Computed values

formula	space group	theory	remark	volume [Å³ per atom]	measured
Cd1 Cu2 Ga2 S6 Zn1	P1, triclinic	HSE06	-	20.1	-
Al4 Hf1 Ni2 Y1	Amm2, orthorhombic	PBEsol	-	16.1	-
LiCdBO3	P-1	HSE06	-	11.1	volume = 10.99 Å³/atom (diffraction)
La1 Rh1 Sn2	Cmcm, orthorhombic	PET-OMat-S (machine-learned potential)	-	25.3	-
Bi2 Cu1 Ti4	I4/mcm, tetragonal	MACE-MPA-0 (machine-learned potential)	-	19.3	-
Sc3Au2Zn4	C2/m	PBEsol	-	17.1	-
Ba2SrAl2SnO9	P-3m1	MS-B86bl	-	12.7	-
Ag1 Bi2 Pt1	P3̄m1, trigonal	r²SCAN+SOC	-	24.6	-
Co2PtAl3	P2/m	r2SCAN	-	12.4	-
Co1 Mn2 Sn1	F4̄3m, cubic	PBEsol	doubtful	13.0	-
Ba2 Nb2 O7	C2/m, monoclinic	r2SCAN	-	20.4	-
Bi1 Mn1 Pd6	P4/mmm, tetragonal	PBEsol	-	15.6	-